DFT results

- Al5Nb2Zr2Mg (space group R-3m), compare: mixture: LDA against the same mixture relaxed again energy in LDA above the mixture of its competing phases 55 meV per atom
- In31MoSe40S8 (space group P1): r²SCAN+rVV10 theoretical band gap 0.22 eV
- CuIrGe2 (space group Pnnm): DFT (r2SCAN) bulk modulus 161 GPa
- Ti2W2AlC3 (space group P-6m2): DFT (r2SCAN) bulk modulus 257 GPa
- Ti3KSb4Te (space group P6/mmm): r²SCAN+rVV10 density 5.34 g/cm³, energy above competing phases 152 meV/atom, cohesive energy 3.78 eV/atom, states at Fermi level 0.38 per eV per atom
- NbCu3Po4 (space group P-43m), (311) surface: DFT (r2SCAN) (remark: may be polar) surface energy 0.52 J/m²
- Al2PbS3 (space group P-31m), (0001) surface, another cut: DFT (r2SCAN) (remark: may be polar) surface energy 0.53 J/m²
- Sn3Te4 (space group R-3m): r²SCAN+rVV10 volume 31.8 Å³ per atom
- Sc23AgSe24S24 (space group P1): DFT (r2SCAN) volume 21.7 Å³ per atom
- ordered Sn0.1Si0.9 (space group P21), (10-2) surface: DFT (r2SCAN) surface energy 1.25 J/m²
- TeO3 (space group P42/nmc): DFT (r2SCAN) magnetic moment 0.00 μB per atom
- InNiNd (space group P-62m): DFT (r2SCAN) bulk modulus 84 GPa
- Ga7Sc23Pt2O48 (space group P1): hybrid DFT (HSE06) magnetic moment 0.00 μB per atom
- Ga5Ru4Ti (space group P4/nmm): DFT (r2SCAN) shear modulus 97 GPa, Young's modulus 251 GPa
- Ni7ZnAg23BaF48 (space group P-1): r²SCAN+U (remark: the magnetic order is undecided) magnetic moment 0.09 μB per atom
- ordered Mg0.5Hg0.5Te (space group R3m): r²SCAN+rVV10 shear modulus 13 GPa, Young's modulus 35 GPa
- SnGe5 (space group P-1), (10-1) surface: r²SCAN+rVV10 surface energy 1.15 J/m²
- LiMg2InS4 (space group P4/mmm): DFT (r2SCAN) bulk modulus 76 GPa
- Ti7Ga4O16 (space group P63/mmc): DFT (r2SCAN) (remark: the magnetic order is undecided) magnetic moment 0.00 μB per atom
- WTa (space group Fd-3m): DFT (r2SCAN) volume 16.8 Å³ per atom
- SnGaNi2 (space group Pmn21): r²SCAN+rVV10 volume 14.1 Å³ per atom
- Hg4Sc3N2 (space group P-3m1): r²SCAN+rVV10 volume 17.2 Å³ per atom
- Ti15InTl2O12Te6 (space group Amm2): DFT (r2SCAN) density 5.90 g/cm³, energy above competing phases 49 meV/atom, cohesive energy 5.51 eV/atom, states at Fermi level 0.50 per eV per atom
- B2 CoHf, elements: metals: DFT (r2SCAN) energy of the cheapest swap of two unlike atoms 3.63 eV
- BiCa3I3 (space group P21/m): a fit to the RPA's screening (on r²SCAN's bands) inverse range of the screening 1.14 Å⁻¹
- Nb3Si5As (space group C2), (201) surface: r²SCAN+rVV10 work function 4.41 eV
- Cd5SeS4 (space group R3m): r²SCAN+rVV10 formation energy -0.77 eV per atom
- CdAl2F8 (space group P42/n): a hybrid's calculation of manganese's light (HSE06 ΔSCF on r²SCAN+U's structure, scaled to measurement) energy of Mn²⁺'s emission 2.45 eV
- RhScNa2Si4O12 (space group P2/c): DFT (r2SCAN) bulk modulus 121 GPa
- tantalum pentoxide (space group C2/m): r²SCAN+rVV10 mean surface energy of the equilibrium shape 1.03 J/m², share of the equilibrium shape on its main form of face 27 %, flatness of the equilibrium shape 1.04, elongation of the equilibrium shape 1.41, sphericity of the equilibrium shape 0.90, formation energy of a 5 nm particle -2.980 eV per atom
- BaLiAs (space group P-6m2): DFT (r2SCAN) bulk modulus 37 GPa
- GaLaTe2 (space group P21/m): an optimally tuned hybrid (PBE-based) tuned share of exact exchange at short range 23.7 %, spread of the Wannier function that it's tuned on 7.38 Å²